| Compound | Space group | Case | Functional | Remark | Result | measured |
|---|---|---|---|---|---|---|
| orthorhombic Sr2Cu3O5 | #71 | - | DFT (r2SCAN) | - | density of electronic states g(E) within roughly 0.2 eV on either side of the Fermi level 0.391 states/eV per atom | - |
| MnCo3 | P4/mmm | - | rVV10+SOC | - | density of electronic states g(E) within roughly 0.2 eV on either side of the Fermi level 1.399 states/eV per atom; largest atomic spin magnetic moment 2.657 μ_B; largest single-atom μ_orb (magnitude) 0.079 μ_B | Co0.75Mn0.25 (alloy, Fm-3m): ordered moment 0.6 μB (for Co, average moment) |
| cubic iron disilicide (FeSi2) | #225 | +1% biaxial strain in the (111) plane | MS2 | - | density of electronic states g(E) within roughly 0.2 eV on either side of the Fermi level 0.882 states/eV per atom; average Fermi velocity 4.091 10⁵ m/s | - |
| hexagonal dipalladium silicide (Pd2Si) | #189 | - | r2SCAN+rVV10 | - | density of electronic states g(E) within roughly 0.2 eV on either side of the Fermi level 0.198 states/eV per atom | - |
| tetragonal CrMoN2 | #123 | at 3 GPa | DFT (LDA) | - | density of electronic states g(E) within roughly 0.2 eV on either side of the Fermi level 0.762 states/eV per atom; average Fermi velocity 3.787 10⁵ m/s; spin polarization P close to the Fermi level 11.59 %; largest atomic spin magnetic moment 1.906 μ_B | - |
| orthorhombic Fe3Co3Ni2 | #71 | - | hybrid DFT (HSE06) | - | density of electronic states g(E) within roughly 0.2 eV on either side of the Fermi level 0.198 states/eV per atom; spin polarization P close to the Fermi level 17.45 %; largest atomic spin magnetic moment 3.342 μ_B | - |
| orthorhombic Ru2PtAl3 | #65 | - | OFR2 | doubtful: the average over energy may be far from the value at the Fermi level itself, and can even change the other way | density of electronic states g(E) within roughly 0.2 eV on either side of the Fermi level 0.258 states/eV per atom | - |
| cubic DyCuPb | #216 | - | DFT (r2SCAN) | - | density of electronic states g(E) within roughly 0.2 eV on either side of the Fermi level 2.563 states/eV per atom; average Fermi velocity 0.527 10⁵ m/s; spin polarization P close to the Fermi level -94.26 %; largest atomic spin magnetic moment 4.698 μ_B | - |
| tetragonal WNb5Al2 | #115 | - | HSEsol | - | density of electronic states g(E) within roughly 0.2 eV on either side of the Fermi level 0.756 states/eV per atom | - |
| orthorhombic BaAgGa2 | #63 | - | DFT (LDA) | - | density of electronic states g(E) within roughly 0.2 eV on either side of the Fermi level 0.481 states/eV per atom | - |
| tetragonal SrPt2P2 | #139 | - | DFT (r2SCAN) | - | density of electronic states g(E) within roughly 0.2 eV on either side of the Fermi level 0.365 states/eV per atom | - |
| tetragonal La2Ir3GaSi4 | #115 | at 3 GPa | v2-sregTM | - | density of electronic states g(E) within roughly 0.2 eV on either side of the Fermi level 0.630 states/eV per atom | - |
| cubic Ba2MnTaO6 | #225 | - | DFT (r2SCAN) | - | density of electronic states g(E) within roughly 0.2 eV on either side of the Fermi level 0.166 states/eV per atom; spin polarization P close to the Fermi level 100 %; largest atomic spin magnetic moment 3.791 μ_B | - |
| tetragonal Cd3BN3 | #123 | - | OFR2 | - | density of electronic states g(E) within roughly 0.2 eV on either side of the Fermi level 0.083 states/eV per atom | - |
| LaAu2PdGa2 | P-3m1 | - | DFT (r2SCAN) | - | density of electronic states g(E) within roughly 0.2 eV on either side of the Fermi level 0.365 states/eV per atom | - |
| tetragonal FeMo | #129 | - | DFT-PBEsol | not the ground state | density of electronic states g(E) within roughly 0.2 eV on either side of the Fermi level 1.021 states/eV per atom; average Fermi velocity 2.875 10⁵ m/s; spin polarization P close to the Fermi level 21.30 %; largest atomic spin magnetic moment 2.005 μ_B | - |